formula  space group  system  observed  theory  remark  computed energy gap [eV]
As1 Mg1 Na1 O4  I-4  under an applied pressure of 10 GPa  -  HISS  -  7.34
Cu2 Mg1 S4 Si1  Pmn2_1  -  band gap 3.2 eV (powder, UV/Vis/NIR diffuse reflectance)  r²SCAN0  -  4.08
FeSb2  I4/mcm  on the lattice of FeBi2  unstrained FeSb2 (marcasite, Pnnm): band gap 0.03 eV (electrical transport)  PBEsol+DMFT  -  0.00
Cd5SSe4  R3m  -  -  r²SCAN-L  -  0.85
H1 I1 S1 Sr1  P6_3mc  -  -  MN15  -  5.71
Ga1 Nb1 Ni4  C2/m  -1% (010) biaxial strain  -  HSE06 hybrid DFT  doubtful: it relaxed to a cell whose proportions differ from the given one's by over 8%  0.00
SrSe  P63/mmc  -  SrSe (phase not stated): band gap 3.81 eV (2 K, indirect, X-Γ)  GLLB-SC  -  4.74
As1 Co4 Ni4 P3  I4mm  -  -  r²SCAN-L  -  0.00
BiBr3  C2/m  -  -  HSE06 hybrid DFT  -  3.45
Ag1 Au1 Ti6  Pm-3  -  -  HISS  -  0.00
InGa5TlSb7  R3m  -  -  HSE06 hybrid DFT  -  0.00
As1 Bi4 Ga1 In4  R3m  same cell size and shape as In4GaAsSb4  -  HSE06 hybrid DFT  -  0.00
Al4 Cu1 Si1  R-3m  -  -  revTPSS  -  0.00
scheelite-type YVO4  I4_1/a  -  YVO4 (I41/amd): band gap 3.7 eV (phosphor host, Eu activated)  MS2  -  3.27
Al3 As1 P2  P3m1  uniaxially strained by +0.75% along [1-100]  -  r²SCANh  -  2.15
Mo2IrSi3  P4/mmm  -  -  r2SCAN meta-GGA  -  0.00